First-principles data

Formula & Symmetry & Case & Method & Calculated bandgap [eV] & experiment \\
\hline
trigonal Al4Se3S & P3m1 & (0001) in-plane biaxial strain of -0.5% & PBE+D3(BJ) & 1.3 & - \\
monoclinic Sn2GeSi3N8 & Pm & (001) in-plane biaxial strain of +1% & HSE06@PBE & 3.3 & - \\
trigonal Cd2Ga2O5 & P-3m1 & at a pressure of 6 GPa & GW (G0W0@PBE) & 1.6 & - \\
cubic GeSnO4 & F-43m & - & LDA & 1.8 & - \\
orthorhombic lithium metasilicate (Li2SiO3) & Cmc21 & (001) in-plane biaxial strain of -3.6% & GW (G0W0@PBE) & 8.6 & - \\
hexagonal NbWO4 & P-6m2 & under biaxial strain of +1.5% in the (0001) plane, other dimensions fixed & PBE+D3(BJ) & 0.0 & - \\
orthorhombic BiTaF8 & Cmmm & at a pressure of 1.5 GPa & r²SCAN & 3.4 & - \\
tetragonal Ag3Al5 & P4/mmm & (001) in-plane biaxial strain of +3% & LDA & 0.0 & - \\
Fe2CoGa & P4/mmm & - & revTPSS & 0.0 & - \\
hexagonal LiBaAs & P-6m2 & (0001) in-plane biaxial strain of +2.4% & RPBE & 0.7 & - \\
hexagonal Ge3As4 & P63/m & - & HSE06 & 0.0 & - \\
orthorhombic NbMoRuCo & Pmmm & (100) in-plane biaxial strain of -0.5% & LDA & 0.0 & - \\
hexagonal B2NAs & P-6m2 & in the unit cell of B2NP & HSEsol & 0.0 & - \\
cubic MgHgIn4S8 & F-43m & - & PBEsol & 0.9 & - \\
monoclinic AlBN2 & Cm & - & HSEsol & 1.9 & - \\
fluoroperovskite cesium calcium fluoride & - & - & GW (G0W0@PBE) & 10.6 & - \\
monoclinic MgZn2O3 & Cm & Cm atomic arrangement with 39% mixed pairs & rVV10 & 1.5 & MgZn2O3 (alloy, P63mc): band gap 3.99 eV (film, optical transmission) \\
WSeTe & - & sheet, +1.5% uniaxial strain along a shortest lattice vector & r²SCAN & 0.0 & - \\
w-boron nitride & - & (11-20) in-plane biaxial strain of -1% & HSE06@PBE & 6.5 & unstrained BN (hexagonal, P63/mmc): band gap 6.4 eV (approximate) \\
orthorhombic Al4PAs3 & Amm2 & - & GW (G0W0@PBE) & 1.9 & - \\
fcc tin & - & - & revPBE+D3(BJ) & 0.0 & Sn (α): band gap 0.0 eV (300 K, direct) \\
TiO2 & P3221 & - & PBEsol & 3.4 & TiO2 (anatase, I41/amd): band gap 3.2 eV (bulk value) \\
orthorhombic B3Sb2As & Imm2 & (001) in-plane biaxial strain of -0.75% & HSE06+D3(BJ) & 1.3 & - \\
W3MoS8 & P-6m2 & -4.5% biaxial strain in the (0001) plane, other dimensions held & GFN1-xTB (tight binding) & 1.2 & Mo0.25W0.75S2 (alloy, P63/mmc): band gap 2.27 eV (1 layer, 300 K, scanning tunnelling spectroscopy) \\
rhombohedral Ca2O & R-3m & in the unit cell of Ca2N & vdW-DF-cx & 0.0 & - \\
orthorhombic Hf3ZrO8 & Amm2 & uniaxial [001] strain of +3% & GW (G0W0@PBE) & 6.1 & - \\
orthorhombic Si2GeO6 & C222 & - & vdW-DF2 & 4.5 & - \\
2H-tungsten diselenide & - & (0001) in-plane biaxial strain of +2% & LDA & 0.8 & WSe2 (P63/mmc): band gap 1.2 eV (n-type) \\
rhombohedral Y2Sc5N7 & R-3m & under biaxial strain of -2.25% in the (0001) plane, other dimensions fixed & PBEsol & 0.0 & - \\
monoclinic Ga2B3N3As2 & Cm & at a pressure of 6 GPa & PBE0@PBE & 1.8 & - \\
PbZnSSe & P4/mmm & at 4 GPa & r2SCAN+D3(BJ) & 0.0 & - \\
rhombohedral InGaPAs & R3m & uniaxial [11-20] strain of +1.5% & HSE06@PBE & 0.6 & - \\